DFT results

[DFT-r2SCAN] tetragonal Ba₂RuMgN (barium ruthenium magnesium nitride) (P4/mmm, #123): energy of formation = -0.2 eV/atom
[r2SCAN+rVV10] monoclinic CsK₂Ag₃C₆ (cesium potassium silver carbide) (C2/m, #12): hole mass (harmonic mean over directions) = 1.026 m_e
[DFT-r2SCAN] monoclinic Pb₂SiGe₂ (Cm, #8), under uniaxial strain of -1% in the [100] direction (remark: doubtful: the average over energy may be far from the value at the Fermi level itself, and can even change the other way): density of states within about 0.2 eV of the Fermi level = 0.142 states/eV per atom
[DFT-PBEsol] trigonal Cs₂YScSe₄ (cesium yttrium scandium selenide) (P3̄m1, #164), using the Cs₂YScS₄ cell parameters: elastic constant C33 = 125.5 GPa, elastic constant C44 = 43.63 GPa, Poisson's ratio (Hill average) = 0.296, longitudinal speed of sound in a polycrystal = 4.373 km/s, transverse speed of sound in a polycrystal = 2.352 km/s, elastic Debye temperature = 262.6 K
[DFT-PBEsol] 2H-YCuO₂ (P6₃/mmc, #194), +2.4% biaxial strain parallel to (101̄0), zero out-of-plane strain: energy relative to the unstrained cell = 15.69 meV/atom, mean in-plane stress, positive in tension = 7.197 GPa
[DFT-PBEsol] trigonal EuLaPd₂As₂ (europium lanthanum palladium arsenide) (P3̄m1, #164): net moment = 1.1 μB/atom
[HSE06+D3] hexagonal WS₂ (tungsten sulfide) (P6̄m2, #187), at 1.5 GPa: volume = 19 Å³/atom; vs observed: WS2 (R3m) at ambient pressure: volume = 17.74 Å³/atom (diffraction)
[DFT-PBEsol] rhombohedral HfTa₂CrC₃ (hafnium tantalum chromium carbide) (R3m, #160): volume = 12 Å³/atom
[MACE-MPA-0 (machine-learned potential)] rhombohedral Ru₂Sb₃ (ruthenium antimonide) (R3̄c, #167): energy of formation = -0.1 eV/atom
[DFT-HSE06] monoclinic ordered Ta₁.₅Nb₀.₅O₅ (Cm, #8): calculated smallest direct gap = 3.363 eV
[r2SCAN+D4] orthorhombic LiSb₃O₄Br₂ (Amm2, #38) (remark: without LO-TO splitting): top optical phonon = 562 cm-1
[DFT-HSE06] rhombohedral intermetallic Mg₄PdHg₂ (R3̄m, #166): volume = 21 Å³/atom
[PBE+U] triclinic CsK₂NiF₆ (cesium potassium nickel fluoride) (P1̄, #2): energy of formation = -2.6 eV/atom
[DFT-r2SCAN] Li4Nb4SO7 (Cm), +2.25% biaxial strain in the (001) plane: hole mass (harmonic mean over directions) = 0.733 m_e, energy relative to the unstrained cell = 9.281 meV/atom, mean in-plane stress, positive in tension = 6.420 GPa
[DFT-r2SCAN] tetragonal Cs₂InCl₅ (cesium indium chloride) (P4/mmm, #123) (remark: doubtful): hole mass (harmonic mean over directions) = 1.778 m_e
[MACE-MPA-0 (machine-learned potential)] rhombohedral intermetallic ScHf₂Ru₉ (R3̄m, #166): energy of formation = -0.1 eV/atom